First-principles data

Hg₄Cd₂Se₃S₃ in P1
functional: PET-MAD-S 1.6 (machine-learned potential)
cell volume per atom: 27.6 Å³/atom

ZrNbO4 in R-3m, +2% uniaxial strain along [0001]
functional: PET-MAD-S 1.6 (machine-learned potential)
cell volume per atom: 10.7 Å³/atom

Sn₂InCuO₆ in R3, +2% uniaxial strain along [11-20]
functional: r²SCAN
cell volume per atom: 12.5 Å³/atom

C₁₂H₁₂N₂Se₂ in P1̄
functional: r2SCAN+D3(BJ)
cell volume per atom: 10.5 Å³/atom

PtNiF₆ in R3̄
functional: SevenNet-0 (machine-learned potential)
cell volume per atom: 12.9 Å³/atom
expt.: volume = 12.00 Å³/atom (diffraction)

Sn₂CrO₆ in P4₂/mnm, -1.6% uniaxial strain along [110]
functional: MACE-MPA-0 (machine-learned potential)
cell volume per atom: 11.6 Å³/atom

WNb₃Se₆ in R3
functional: GGA-PBEsol
remark: doubtful: it relaxed to a cell whose proportions differ from the given one's by over 8%
cell volume per atom: 19.7 Å³/atom

C10H12Br2CuN4O2 in P-1, at 4 GPa
functional: rVV10
cell volume per atom: 9.1 Å³/atom
expt.: C10H12Br2CuN4O2 (P-1) at ambient pressure: volume = 10.84 Å³/atom (123 K, diffraction)

Ba5Cd in C2/m
functional: SOGGA
cell volume per atom: 49.8 Å³/atom

silver orthophosphate in P4̄3m
functional: optPBE-vdW
cell volume per atom: 14.9 Å³/atom
expt.: Ag3PO4 (P-43n): volume = 13.68 Å³/atom (diffraction)

CdK₂Si in Cmcm
functional: SevenNet-0 (machine-learned potential)
cell volume per atom: 33.1 Å³/atom

Sn₃HfS₄Se₂Te₂ in Cm, -0.8% biaxial strain in the (001) plane
functional: r2SCAN+D3(BJ)
cell volume per atom: 26.0 Å³/atom

Ca3In in Cmcm
functional: GGA-PBEsol
cell volume per atom: 34.5 Å³/atom

zirconium trisulfide in Cmcm
functional: HSE06+D3
cell volume per atom: 21.5 Å³/atom

Mn3CoPtNi5 in Pm
functional: GGA-PBEsol
cell volume per atom: 11.6 Å³/atom

sodium niobate in P4mm
functional: MS0
cell volume per atom: 12.5 Å³/atom
expt.: NaNbO3 (Pbcm): volume = 11.92 Å³/atom (diffraction)

LaCu3Al2 in P6/mmm
functional: HSE
cell volume per atom: 17.4 Å³/atom

Co3Al2 in P4/mmm, +1% biaxial strain in the (001) plane
functional: GGA-PBEsol
cell volume per atom: 11.2 Å³/atom

La2Pd3CuGa4 in P-4m2, -2.4% uniaxial strain along [100]
functional: GGA-PBEsol
cell volume per atom: 18.8 Å³/atom

Na2LaInSe4 in P2/m
functional: HSE
cell volume per atom: 26.4 Å³/atom

ReTiSTe₃ in P3m1
functional: DFT-LDA
cell volume per atom: 23.2 Å³/atom

A15 PdV₃
functional: PET-OMAD-S (machine-learned potential)
cell volume per atom: 13.4 Å³/atom
expt.: volume = 13.96 Å³/atom (diffraction)

BaMnSb2O8 in C2/m
functional: r²SCAN
cell volume per atom: 15.1 Å³/atom

AlYB₂O₆ in R3̄
functional: GGA-PBEsol
cell volume per atom: 9.7 Å³/atom